At the HSE06 level, Hf(CN2)2 (Pbcn) shows a calculated band gap of 3.9 eV. According to r²SCAN+rVV10, Ba₃SbAs (P2₁/c) has a calculated band gap of 0.9 eV. At the B3LYP level, La₇Ag₈GaO₁₆ (lanthanum silver gallium oxide) (Cm) shows a calculated band gap of 3.7 eV. At the r²SCAN level, BaCa₂MgSi₂O₈ (P3̄) shows a calculated band gap of 6.0 eV. At the HSE06 level, Bi15V16SbO64 (I-4m2) shows a calculated band gap of 3.5 eV. According to HSE06, Pb₂TmSbO₆ (C2/c) (remark: 4f levels left out) has a calculated band gap of 3.9 eV. According to r²SCAN+rVV10, Cs₂Se₃ (cesium selenide) (Cmc2₁) has a calculated band gap of 1.0 eV. According to HSE06, BaGeO3 (P212121) has a calculated band gap of 5.4 eV. At the HSE06 level, Ca3SnSe4 (R-3m) shows a calculated band gap of 2.1 eV. As measured, FeAs2 (Pnnm) has a band gap of 0.2 eV (marcasite, single crystal, electrical resistivity). According to r²SCAN, FeAs₂ (iron arsenide) (Pnnm) has a calculated band gap of 0.5 eV. At the r²SCAN level, YZr₂N₃ (yttrium zirconium nitride) (C2/m) shows a calculated band gap of 0.0 eV. At the r²SCAN+rVV10 level, ScTe2 (Immm) shows a calculated band gap of 0.0 eV. According to HSE06, Hf₂(CN₂)N₂ (P3̄m1) has a calculated band gap of 3.5 eV. At the HSE06 level, Zn₂Sn₂As₃N (C2) shows a calculated band gap of 0.3 eV. According to r²SCAN, Ba₂ZnP₂ (barium zinc phosphide) (Ibam) has a calculated band gap of 0.9 eV. According to r²SCAN+rVV10, Sc3Hf4N8 (C2/m) has a calculated band gap of 0.0 eV. According to HSE06, Y₁₆InRu₁₅O₄₈ (yttrium indium ruthenium oxide) (P1̄) has a calculated band gap of 1.7 eV. At the HSE06 level, KAgCO₃ (Ibca) shows a calculated band gap of 3.8 eV. According to HSE06, CaBi₂O₄ (calcium bismuth oxide) (C2/c) has a calculated band gap of 3.9 eV. At the r²SCAN+rVV10 level, CsAsBr₄ (P2₁/c) shows a calculated band gap of 3.0 eV. At the GGA-PBEsol level, intermetallic V₂MoRu (Fm3̄m) shows a calculated band gap of 0.0 eV. At the HSE06 level, Mg₂Pt₃Si (magnesium platinum silicide) (R3̄m) shows a calculated band gap of 0.0 eV. According to DD-RSH-CAM with spin-orbit coupling, AlGeTe (R3̄m) has a calculated band gap of 1.4 eV. According to r²SCAN+rVV10, Ag2ZnIn2S5 (Cm) has a calculated band gap of 0.6 eV. According to HSE06, BaCoO2 (P3121) has a calculated band gap of 2.8 eV. When Y2O3 (Ia-3) is measured, the band gap is 5.6 eV (approximate value). According to HSE06, bixbyite Y₂O₃ has a calculated band gap of 5.7 eV. At the HSE06 level, RbTl₃O₅ (rubidium thallium oxide) (Pnma) shows a calculated band gap of 1.2 eV. According to HSE06 with spin-orbit coupling, LuInO₃ (lutetium indium oxide) (P6₃cm) has a calculated band gap of 3.3 eV. At the HSE06 level, half-Heusler TiPdSn shows a calculated band gap of 0.7 eV. According to HSE06, Cs₈Hg₇RuH₈F₄₈ (P1) has a calculated band gap of 0.3 eV. According to HSE06 with spin-orbit coupling, SrYAgS₃ (strontium yttrium silver sulfide) (C2/m) has a calculated band gap of 1.8 eV. At the r²SCAN level, intermetallic Y₂InSn₃ (Amm2) shows a calculated band gap of 0.0 eV.